{"compound": "NiWN2", "space_group": "P6_3/mmc", "method": "r2SCAN", "cell volume per atom [Å^3/atom]": 9.5}
{"compound": "K2NaP", "space_group": "P63/mmc", "method": "r2SCAN", "cell volume per atom [Å^3/atom]": 30.2}
{"compound": "BaLaFe4As4", "space_group": "P4/mmm", "method": "r2SCAN", "cell volume per atom [Å^3/atom]": 20.1}
{"compound": "Ni2Sc2O5", "space_group": "P2_1/c", "method": "r2SCAN+U", "cell volume per atom [Å^3/atom]": 10.2}
{"compound": "TlSbTe2", "space_group": "R-3m", "method": "r2SCAN+rVV10", "cell volume per atom [Å^3/atom]": 33.3, "experimental value": "volume 32.93 Å³/atom (diffraction)"}
{"compound": "Ti4C", "space_group": "C2/m", "method": "r2SCAN", "cell volume per atom [Å^3/atom]": 15.1}
{"compound": "RuWO5", "space_group": "P-1", "method": "r2SCAN+rVV10", "cell volume per atom [Å^3/atom]": 11.1}
{"compound": "CeScCdH7", "space_group": "Pm", "method": "r2SCAN+rVV10", "cell volume per atom [Å^3/atom]": 10.2}
{"compound": "Cu2Se", "space_group": "P-1", "system": "no spin", "method": "r2SCAN+rVV10", "cell volume per atom [Å^3/atom]": 16.2, "experimental value": "Cu2Se (F-43m): volume 16.60 Å³/atom (diffraction)"}
{"compound": "ScAgC", "space_group": "I4/mmm", "method": "r2SCAN", "cell volume per atom [Å^3/atom]": 16.8}
{"compound": "MnAuSi2", "space_group": "Pmmn", "method": "r2SCAN", "cell volume per atom [Å^3/atom]": 13.2}
{"compound": "NiPd2Cu", "space_group": "P4/mmm", "method": "PBEsol", "cell volume per atom [Å^3/atom]": 12.8}
{"compound": "RhMo2Te4", "space_group": "P6_3/mmc", "method": "r2SCAN+rVV10", "cell volume per atom [Å^3/atom]": 24.4}
{"compound": "MnCo8Ir3B4", "space_group": "Pm", "method": "r2SCAN", "cell volume per atom [Å^3/atom]": 10.2}
{"compound": "Ac5Rh2", "space_group": "C2/c", "method": "r2SCAN", "cell volume per atom [Å^3/atom]": 34.8}
{"compound": "HfFe3Ag2As4", "space_group": "P2_1/m", "method": "r2SCAN+rVV10", "cell volume per atom [Å^3/atom]": 16.7}
{"compound": "Li3Fe2O5", "space_group": "C2/c", "method": "r2SCAN+U", "cell volume per atom [Å^3/atom]": 8.5}
{"compound": "ZnCr2O2(PO4)2", "space_group": "P2_1/c", "method": "r2SCAN+U", "cell volume per atom [Å^3/atom]": 10.8}
{"compound": "Cs5KAsI3", "space_group": "P2_1/m", "method": "r2SCAN", "cell volume per atom [Å^3/atom]": 53.8}
{"compound": "YMn3C", "space_group": "Pm-3m", "method": "r2SCAN", "cell volume per atom [Å^3/atom]": 14.6}
{"compound": "Ca3SiSe5", "space_group": "Pnma", "method": "r2SCAN", "cell volume per atom [Å^3/atom]": 28.7}
{"compound": "Cr2Mo2Te5", "space_group": "P-1", "method": "r2SCAN+rVV10", "cell volume per atom [Å^3/atom]": 24.8}
{"compound": "Ir2SiO6", "space_group": "P21", "method": "r2SCAN", "cell volume per atom [Å^3/atom]": 11.0}
{"compound": "TeF2", "space_group": "Pnn2", "method": "r2SCAN+rVV10", "cell volume per atom [Å^3/atom]": 17.3}